DFT results

B2 ZnAu was studied in PET-OMat-S (machine-learned potential), where its V/N equals 16.2 A^3/atom. Experimentally, it has a volume of 15.58 Å³/atom (diffraction). Within PBEsol, Fe2Se3O9 in P63/m (-1.5% uniaxial strain along [0001]) (remark: not the ground state) is found to have a V/N of 14.0 A^3/atom. As measured, unstrained Fe2Se3O9 (P63/m) has a volume of 14.04 Å³/atom (293 K, diffraction). SnNiCuAg in #216 ((001) in-plane biaxial strain of +1.5%) was studied in PW91, where its V/N equals 15.5 A^3/atom. Ti2MoAlC2 in P63mc was studied in PBE, where its V/N equals 12.5 A^3/atom.